Simulation summary

MACE-MPA-0+D3(BJ) (machine-learned potential) gives RbBS3 (space group P21/c) a volume of 22.7 A^3/atom. Measurements on it find a volume of 23.33 Å³/atom (diffraction).

PBEsol gives the (100) surface of Sr2NiH5 (space group I4mm) (7.8 Å film) a surface energy γ of 0.75 J/m2.

PBEsol predicts that Ta3V3Si2Ge (space group P-6) has a volume of 14.5 A^3/atom.

PBEsol gives the (10$\bar{1}$1) face of Ta$_6$V$_7$ intermetallic (space group R$\bar{3}$m, #166) (4.3 Å thick layer) an average DOS within approximately ±0.2 eV of the Fermi level of 1.555 states/eV per atom.

DD-r2SCANH gives 1T-PtS$_2$ (space group P$\bar{3}$m1, #164) a theoretical largest eigenvalue gap in the neighborhood of the Fermi level of 1.173 eV and a theoretical E$_{gap}$ (HOMO-LUMO) of 1.173 eV. In experiments on it, the band gap is 0.95 eV.

r2SCAN gives AlB3As4 (space group R3m) a theoretical electronic band gap of 0.37 eV.

r2SCAN+SOC predicts that Hf$_\text{Nb}$ in Nb$_2$CSi (space group P6$_3$/mmc, #194) (substitution level 1/16) has a substitution energy of -0.37 eV.

HSE06 gives lead tin sulfide (Pb$_3$SnS$_4$) (space group C2/m, #12) a theoretical electronic band gap of 0.54 eV.

PBEsol predicts that Mg$_2$NF (space group Fd$\bar{3}$m, #227) has a median ħω of optical transitions of 7.296 eV.

PBEsol+SOC predicts that the (101) face of tetragonal U$_3$Si (7.3 Å thick layer) has a WF of 3.52 eV.

HSE06 predicts that Y$_4$C$_2$Te (space group R$\bar{3}$m, #166) has a theoretical electronic band gap of 0.00 eV.

r2SCAN predicts that aluminum telluride (Al$_2$Te$_3$) (space group R$\bar{3}$, #148) has a volume of 27.5 A^3/atom.